## VTa₆C₇ (No. 166), point defect Nb_Ta (site 3 of 3), x_Nb = 4.17%
r²SCAN results
lattice constant a: 3.136 Å
lattice constant c: 53.40 Å
mean distance from the doped site to its 6 nearest neighbours: 2.230 Å
change in volume per atom: 0.070 %

## Pd₁₂Mo (No. 204), point defect Moᵢ[0], 26 atoms per supercell
r²SCAN results
largest shift of a host atom: 0.371 Å

## Co₆MoTi (No. 123), point defect Al_Co (next to 8 Co, 2 Mo and 2 Ti), sublattice concentration 1/24
GGA-PBEsol results
density of states within about 0.4 eV of the Fermi level: 0.985 states/eV per atom

## Al₂CaSe₄ (No. 66), point defect Alᵢ[0], 28 atoms per supercell
HSE results
calculated gap between filled and empty levels: 0.000 eV

## ZnRh₉W₂ (No. 123)
r²SCAN results
energy of formation: -0.26 eV/atom

## Ba2Ag4SbAs3 (C222)
N12 results
density of states within about 0.4 eV of the Fermi level: 0.311 states/eV per atom

## Ru₅Nb₂Ti₃(101) (No. 123), t_film = 9.0 Å
GGA-PBEsol results
density of states within about 0.2 eV of the Fermi level: 0.726 states/eV per atom

## GaZnNO(010) (No. 26), t_film = 5.6 Å
HSE results
calculated band gap: 2.80 eV

## GaNiV₄(100) (No. 65), t_film = 5.9 Å
r²SCAN results
surface energy: 2.53 J/m2

## InAgRbCl₆(100) (No. 5), t_film = 3.5 Å
HSE results
density of states within about 0.2 eV of the Fermi level: 0.324 states/eV per atom

## Co3Ni (P63/mmc), (10-10) surface, 8.5 Å film
PET-OMat-S (machine-learned potential) results
surface energy: 2.29 J/m2

## zircon-type VLuO₄
DFT-LDA results
volume: 12.2 Å³/atom
measured: volume 12.80 Å³/atom (298 K, diffraction)